| compound | symmetry | system | functional | remark | result | observed |
|---|---|---|---|---|---|---|
| CuNiCo | I4mm, tetragonal | - | PBEsol | - | magnetization M 0.7 μB per atom | - |
| SnC | P63mc | - | PBE | - | directional harmonic mean hole mass ⟨1/m_h*⟩⁻¹ 0.191 m_0 | - |
| NaLiTa2O6 | Cmmm | - | SevenNet-l3i5 (machine-learned potential) | without LO-TO splitting | top zone-centre optical mode 871 1/cm | - |
| Bh CoPt | P-6m2 | at 4 GPa | PET-OMat-S (machine-learned potential) | - | atomic volume 13 A^3/atom | CoPt (P4/mmm) at ambient pressure: volume 13.34 Å³/atom (diffraction) |
| beta-silicon nitride | - | +0.75% (0001) biaxial strain | GFN1-xTB (tight binding) | - | total energy per atom referenced to zero strain 1.635 meV per atom; avg. in-plane stress (+ = tension) 3.050 GPa | - |
| cesium selenide | P6_3/mmc, hexagonal | - | PBE+D3 | - | bulk modulus B 15 GPa | - |
| ZnRh2Ge3 | Fmm2, orthorhombic | - | PET-MAD-S 1.6 (machine-learned potential) | - | bulk modulus B 133 GPa | - |
| AgW4Ta3 | Pm, monoclinic | - | EAM (force field) | - | lowest optical phonon frequency at Γ (imaginary shown as negative) 62.54 1/cm | - |